Calculated properties

formula  symmetry  system  observed  theory  remark  result
zinc silicate  I4̄2m  +1% uniaxial strain along [001]  unstrained Zn2SiO4 (willemite, R-3): band gap 5.4 eV  DFT-PBEsol  -  calculated band gap 2.64 eV
LaSrO₄  Cm  -  -  DFT-HSE06  -  formation energy from the elements -2.23 eV/atom
Ga₂SeTe₂  Imm2  -  -  PET-MAD-S 1.6 (machine-learned potential)  -  formation energy from the elements -0.51 eV/atom
CuNiRuTa  Pmmm  -1.6% biaxial strain in the (001) plane  -  PET-OMat-S (machine-learned potential)  without LO-TO splitting  highest-frequency Γ mode without LO–TO splitting 254 cm⁻¹
HgCd₂Mg₃Se₆  P3m1  -  -  MVS  -  electron effective mass 0.21 m₀
AlGa₄P₂As₃  R3m  +3% biaxial strain in the (0001) plane  -  DFT-PBEsol  -  atomic volume 22.7 Å^3/atom
Mg3BN3  P4/mmm  -1.5% biaxial strain in the (001) plane  unstrained Mg3BN3 (P63/mmc): volume 12.46 Å³/atom (diffraction)  DFT-HSE06  -  atomic volume 10.4 Å^3/atom
MgMnIn₂F₆  Fm3̄m  -  -  DFT-PBEsol  -  G_Hill 25.54 GPa; aggregate Young's modulus Y (VRH) 68.80 GPa; elastic stiffness constant C11 114.4 GPa; elastic stiffness constant C12 55.18 GPa; elastic stiffness constant C44 23.13 GPa; largest local magnetic moment (spin contribution) 4.359 μ_B
ordered ZnS₀.₂Te₀.₈  I4̄m2  -  -  DFT-r2SCAN  -  formation energy from the elements -0.62 eV/atom
Ca₃SeC₃  P6̄m2  -2.25% uniaxial strain along [0001], other dimensions held  -  DFT-PBEsol  -  minimum optical phonon frequency ω_min at the Γ point (imaginary modes negative) 80.01 cm⁻¹
Hf2TiN2  R-3m  +1.12% shear strain between [0001] and [1-100]  -  DFT-HSE06  -  calculated band gap 0.00 eV
ordered In₀.₄Al₀.₆As  R3̄m  -  -  DFT-r2SCAN  -  formation energy from the elements -0.21 eV/atom